Task: estimate the r2SCAN result for K3ScV2O8 [P-3m1, trigonal].
Answer: average volume per atom 15.2 Å3/atom
As measured, K3ScV2O8 (P-3m1) has a volume of 15.36 Å³/atom (293 K, diffraction).

Q: What does PBE give for cesium hexafluoroniobate (CsNbF6) [R3m, rhombohedral]?
A: The average volume per atom is 37.9 Å3/atom.
Experiment gives CsNbF6 (R-3) a volume of 18.22 Å³/atom (diffraction).

Q: What does r²SCAN+rVV10 give for KLaAuSb [F-43m, cubic]?
A: The average volume per atom is 29.1 Å3/atom.

Task: estimate the r2SCAN result for SrGe2S5 [Cm].
Answer: average volume per atom 27.4 Å3/atom

Task: estimate the r²SCAN+U result for Rb2LiTiF6 [Fm-3m, cubic].
Answer: average volume per atom 14.1 Å3/atom

Task: estimate the HSE06 result for alpha-Sr2VO4 [I4/mmm, tetragonal].
Answer: average volume per atom 13.1 Å3/atom
As measured, it has a volume of 13.22 Å³/atom (diffraction).

Task: estimate the PBE result for Li2BaMg2Ge2 [R-3m].
Answer: average volume per atom 23.1 Å3/atom
Measurements on Li2BaMg2Ge2 (R-3m) find a volume of 22.88 Å³/atom (298 K, diffraction).

Task: estimate the PBE result for ErAuSn [P63mc].
Answer: average volume per atom 23.5 Å3/atom
In experiments on ErAuSn (F-43m), the volume is 24.02 Å³/atom (diffraction).

Task: estimate the r2SCAN result for Gd3IrAuIn [P3m1, trigonal].
Answer: average volume per atom 23.5 Å3/atom

Q: What does r2SCAN give for MgMn2As2 [Cm]?
A: The average volume per atom is 20.1 Å3/atom.

Task: estimate the r²SCAN+U result for Li2CrTiO4 [Imma].
Answer: average volume per atom 9.1 Å3/atom

Task: estimate the r²SCANh result for Y4P3 [R-3m, rhombohedral].
Answer: average volume per atom 25.1 Å3/atom